{"formula": "H2AsPZrO6", "sg": "P3", "xc": "r²SCAN+D3(BJ)", "remark": "doubtful", "c-axis lattice parameter [angstrom]": 5.574}
{"formula": "τ-MnAl", "sg": "P4/mmm", "case": "-1% uniaxial strain along [100]", "xc": "DFT-r2SCAN", "c-axis lattice parameter [angstrom]": 3.684, "D_calc [g/cm³]": 5.070, "mean nearest-neighbour (NN) spacing [angstrom]": 2.652, "distance from manganese to the closest atom in its first coordination shell [angstrom]": 2.652, "longest Mn–X distance (X = first-shell neighbor) [angstrom]": 2.710, "average lateral strain [%]": 0.351, "lab value": "unstrained MnAl (τ (L1_0), P4/mmm): density = 5.2 g/cm³; unstrained MnAl (τ, tetragonally distorted CsCl type, P4/mmm): a = 2.77, c = 3.54 Å"}
{"formula": "BaNiO3", "sg": "P63mc, hexagonal", "case": "+0.8% uniaxial deformation along [1-100]", "xc": "DFT-PBEsol", "c-axis lattice parameter [angstrom]": 4.788, "D_calc [g/cm³]": 6.228, "mean nearest-neighbour (NN) spacing [angstrom]": 2.053, "distance from oxygen to the closest atom in its first coordination shell [angstrom]": 1.866, "longest O–X distance (X = first-shell neighbor) [angstrom]": 1.870, "average lateral strain [%]": -0.174, "lab value": "unstrained BaNiO3 (P63mc): a = 5.631, c = 4.808 Å (diffraction)"}
{"formula": "KTlO", "sg": "R-3m, rhombohedral", "xc": "HSE06+D3", "remark": "doubtful: two programs disagree under rev-vdW-DF2", "c-axis lattice parameter [angstrom]": 32.55, "average K-site bond length (4 nearest neighbors) [angstrom]": 2.708}
{"formula": "AlB2", "sg": "P6/mmm, hexagonal", "case": "+2.4% uniaxial deformation along [11-20]", "xc": "DFT-r2SCAN", "c-axis lattice parameter [angstrom]": 3.267, "D_calc [g/cm³]": 3.119, "mean nearest-neighbour (NN) spacing [angstrom]": 1.941, "distance from boron to the closest atom in its first coordination shell [angstrom]": 1.725, "longest B–X distance (X = first-shell neighbor) [angstrom]": 1.757, "average lateral strain [%]": -0.112, "lab value": "unstrained AlB2 (AlB2 type, P6/mmm): a = 3.006, c = 3.247 Å; unstrained AlB2 (P6/mmm): density = 3.2 g/cm³ (specific gravity)"}
{"formula": "wurtzite MgSe", "case": "(10-10)-plane biaxial strain: +2.4%", "xc": "DFT-r2SCAN", "c-axis lattice parameter [angstrom]": 6.969, "D_calc [g/cm³]": 3.198, "mean nearest-neighbour (NN) spacing [angstrom]": 2.578, "distance from selenium to the closest atom in its first coordination shell [angstrom]": 2.578, "longest Se–X distance (X = first-shell neighbor) [angstrom]": 2.608, "(10-10) out-of-plane strain [%]": -2.359, "lab value": "unstrained MgSe (hexagonal, P63mc): a = 4.145, c = 6.723 Å; unstrained MgSe (phase not stated): density = 4.21 g/cm³"}
{"formula": "SrLa2SnO6", "sg": "R-3, rhombohedral", "case": "-4.5% uniaxial deformation along [11-20]", "xc": "DFT-r2SCAN", "c-axis lattice parameter [angstrom]": 14.55, "D_calc [g/cm³]": 6.266, "mean nearest-neighbour (NN) spacing [angstrom]": 2.149, "distance from strontium to the closest atom in its first coordination shell [angstrom]": 2.398, "longest Sr–X distance (X = first-shell neighbor) [angstrom]": 2.493, "average lateral strain [%]": 1.491}
{"formula": "ordered TaSi0.75Ge0.25S", "sg": "I-42m, tetragonal", "xc": "r²SCAN+rVV10", "remark": "doubtful: two programs disagree under rVV10", "c-axis lattice parameter [angstrom]": 15.58}
{"formula": "ordered GaP0.2As0.2Sb0.6", "sg": "R3m, rhombohedral", "case": "+1% uniaxial deformation along [11-20]", "xc": "DFT-r2SCAN", "c-axis lattice parameter [angstrom]": 51.14, "D_calc [g/cm³]": 5.237, "mean nearest-neighbour (NN) spacing [angstrom]": 2.506, "distance from gallium to the closest atom in its first coordination shell [angstrom]": 2.361, "longest Ga–X distance (X = first-shell neighbor) [angstrom]": 2.661, "average lateral strain [%]": -0.261}
{"formula": "Li2O", "sg": "P42/mnm", "case": "-0.75% uniaxial strain along [100]", "xc": "DFT-PBEsol", "c-axis lattice parameter [angstrom]": 3.061, "D_calc [g/cm³]": 1.766, "mean nearest-neighbour (NN) spacing [angstrom]": 1.889, "distance from oxygen to the closest atom in its first coordination shell [angstrom]": 1.889, "longest O–X distance (X = first-shell neighbor) [angstrom]": 1.909, "average lateral strain [%]": 0.348, "lab value": "unstrained Li2O (Fm-3m): density = 2010 kg/m³ (298 K, theoretical density)"}
{"formula": "AuGaS2", "sg": "R-3m, rhombohedral", "xc": "DFT-r2SCAN", "remark": "doubtful: two programs disagree under PBEsol", "c-axis lattice parameter [angstrom]": 21.49}
{"formula": "Na3TaSe4", "sg": "I-42m, tetragonal", "xc": "DFT-r2SCAN", "remark": "doubtful: two programs disagree under PBEsol", "c-axis lattice parameter [angstrom]": 12.31}
{"formula": "ScTl2InCl6", "sg": "R3, rhombohedral", "case": "+1.5% uniaxial deformation along [1-100]", "xc": "DFT-PBEsol", "c-axis lattice parameter [angstrom]": 18.36, "D_calc [g/cm³]": 4.260, "mean nearest-neighbour (NN) spacing [angstrom]": 2.666, "distance from thallium to the closest atom in its first coordination shell [angstrom]": 3.135, "longest Tl–X distance (X = first-shell neighbor) [angstrom]": 3.274, "average lateral strain [%]": -0.821}
{"formula": "Li3CeBi2", "sg": "P-3m1, trigonal", "case": "(10-10)-plane biaxial strain: -1.5%", "xc": "DFT-PBEsol", "c-axis lattice parameter [angstrom]": 7.259, "D_calc [g/cm³]": 7.118, "mean nearest-neighbour (NN) spacing [angstrom]": 2.861, "distance from cerium to the closest atom in its first coordination shell [angstrom]": 3.233, "longest Ce–X distance (X = first-shell neighbor) [angstrom]": 3.731, "(10-10) out-of-plane strain [%]": 0.803, "lab value": "unstrained Li3CeBi2 (P-3m1): a = 4.679, c = 7.478 Å (single crystal, single-crystal X-ray diffraction)"}
{"formula": "trigonal Se", "sg": "P3121, trigonal", "xc": "r²SCAN+D3(BJ)", "c-axis lattice parameter [angstrom]": 5.021, "D_calc [g/cm³]": 4.854, "mean nearest-neighbour (NN) spacing [angstrom]": 2.384, "distance from selenium to the closest atom in its first coordination shell [angstrom]": 2.384, "longest Se–X distance (X = first-shell neighbor) [angstrom]": 2.384, "lab value": "a = 4.366, c = 4.954 Å (powder, X-ray diffraction reference card), density = 4.79 g/cm³ (α, blue, hexagonal, 293 K)"}
{"formula": "CaInFeF6", "sg": "P312, trigonal", "xc": "DFT-PBEsol", "remark": "doubtful", "c-axis lattice parameter [angstrom]": 5.493}